Computed values

Q: What does r2SCAN-L give for lonsdaleite Ge (started as lonsdaleite)?
A: The volume is 23 Å³ per atom.
In experiments on Ge (Fd-3m), the volume is 22.63 Å³/atom (diffraction).

Task: estimate the r2SCAN-L result for trigonal CaLaAu2As2 [P-3m1].
Answer: calculated electronic band gap 0.0 eV

Q: What does DFT (r2SCAN) give for Li5AgCu4 [Cmmm]?
A: The average distance between Li and its 12 nearest neighbours is 2.749 Å.

Task: estimate the DFT-PBEsol result for monoclinic In3AsS2 [C2/m].
Answer: density of states within about 0.4 eV of the Fermi energy 0.268 states/eV per atom